K2ZnF4 (I4/mmm) by r2SCAN0 → atomic volume 15.0 Å³/atom; vs measured: volume = 15.42 Å³/atom (diffraction)